ScYAl2N4 (scandium yttrium aluminum nitride) (P2/m) was studied in PET-MAD-S 1.6 (machine-learned potential), where its formation energy equals -1.62 eV/atom.

Within PET-OMat-S (machine-learned potential), Al2NP (R3m) is found to have a softest optical mode frequency at q = 0 (negative if unstable) of 157.7 cm-1.

Within MACE-MPA-0+D3(BJ) (machine-learned potential), Ge2HfO8Sn (Cmm2) is found to have a softest optical mode frequency at q = 0 (negative if unstable) of 108.0 cm-1.

Measurements on unstrained FeGe2 (I4/mcm) find an ordered moment of 1 μB (for Fe, 4.2 K, approximate). Within DFT-PBEsol, FeGe2 (iron germanide) (Fmmm) (+1.5% shear strain between [100] and [001]) is found to have a DOS within ~0.4 eV of E_F of 0.465 states/eV per atom, a largest local spin magnetic moment μ_spin of 1.284 Bohr magnetons and a shearing stress (τ) of 1.087 GPa.

Within DFT-PBEsol, an ultrathin sheet of BiSbSeTe2 is found to have an electron affinity χ of 4.48 eV.

intermetallic Al2MnAg (P4/mmm) was studied in PET-OMat-S (machine-learned potential), where its bulk elastic modulus equals 110 GPa.

Experimentally, unstrained AlNi3 (cubic Cu3Au type (L1_2), Pm-3m) has an ordered moment of 0.075 μB (for Ni, magnetisation). gamma′-AlNi3 (Pm-3m) (on the lattice of MnNi3) was studied in DFT (LDA), where its DOS within ~0.2 eV of E_F equals 1.131 states/eV per atom and its largest local spin magnetic moment μ_spin equals 0.000 Bohr magnetons.

Within BLYP, Co2Pt3PdSi3 (cobalt platinum palladium silicide) (Amm2) is found to have a volume of 14.8 Å3/atom.

hexagonal close-packed Ta was studied in DFT-r2SCAN (remark: doubtful: it includes the strain energy of another functional's geometry), where its total energy with respect to the P42/mnm structure equals 311.9 meV per atom.

Within revPBE, Ga3V3N8 (gallium vanadium nitride) (P-6) (-0.8% uniaxial strain along [11-20]) (remark: doubtful: the gap is so narrow that the bands may be crossed or inverted) is found to have a theoretical lowest direct bandgap of 0.603 eV.

N8Si6Sr (Imm2) was studied in DFT-r2SCAN, where its longest Si–neighbour distance in the first coordination sphere equals 1.762 Å.

As measured, In2Te3 (β, F-43m) has a formation enthalpy of -0.412 eV/atom. Within r2SCAN+D4, Bi2Te3-type In2Te3 is found to have a formation energy of -0.37 eV/atom.

Within SevenNet-l3i5 (machine-learned potential), GeSi3O8 (P3m1) is found to have a formation energy of -2.46 eV/atom.

Experimentally, Br3CsPb (Pm-3m) has a volume of 40.45 Å³/atom (diffraction). Within DFT-PBEsol, cubic Br3CsPb (Pm-3m) is found to have a volume of 40.6 Å3/atom.

Ba3MnTaO7 (Aea2) was studied in PBE+U, where its volume equals 15.4 Å3/atom.

Within DFT (LDA), TaVO5 (P21/m) is found to have a theoretical energy band gap of 1.40 eV.